{"compound": "Ga3AlN4", "space_group": "Pm", "system": "-2.25% biaxial strain in the (001) plane", "experiment": "Ga3AlN4 (alloy, P63mc): band gap 3.95 eV (film, 106 nm, 300 K, spectroscopic ellipsometry)", "method": "AM05", "calculated smallest direct gap [eV]": 2.567}
{"compound": "GeSiO4", "space_group": "P21/c", "system": "+1.5% uniaxial strain along [001]", "method": "GGA-PBEsol", "electron effective mass [electron masses]": 0.35}